[PBEsol] ordered Ta0.5Nb0.5N (Pc, #7): V/N = 10.7 Å³/atom
[LDA] La3Sn (Pm-3m): V/N = 29.3 Å³/atom [lab value: volume 33.65 Å³/atom (diffraction)]